Calculated properties

1. NaGaP2S7 (space group C2, #5): PBE volume 25.4 Å³/atom
2. TiSnSe4 (space group P-3m1, #164), (0001) in-plane biaxial strain of +0.5%: PBE+D3(BJ) volume 23.2 Å³/atom
3. Sb2Ti2O7 (space group Fd-3m, #227): SevenNet-0 (machine-learned potential) volume 12.3 Å³/atom
4. KSrHfBiO6 (space group F-43m, #216), (001) in-plane biaxial strain of +1.5%: PBEsol volume 14.5 Å³/atom
5. Ga2NP (space group P3m1, #156), (0001) in-plane biaxial strain of -1.5%: PBE+D4 volume 15.2 Å³/atom
6. In2GaAlO6 (space group Cm): PBEsol volume 11.2 Å³/atom
7. SrLa2NiO5 (space group I4/mcm, #140): PBE+U volume 15.1 Å³/atom
8. Rb2Au2I5Cl (space group Cm, #8), (100) in-plane biaxial strain of -1%: PBEsol volume 36.8 Å³/atom
9. zinc-blende InAs (space group F-43m), +1% biaxial strain in the (110) plane: AM05 volume 29.3 Å³/atom [lab value: unstrained InAs (F-43m): volume = 27.79 Å³/atom (diffraction)]
10. CuPt-ordered InGaSb2, (11-20) in-plane biaxial strain of -1%: PBEsol volume 31.2 Å³/atom
11. RuCo2Ni2Si10 (space group I4mm, #107), pressurized to 12 GPa: revTPSS volume 12.3 Å³/atom
12. BaZnSe2 (space group P3m1, #156): PBEsol+D3 volume 31.0 Å³/atom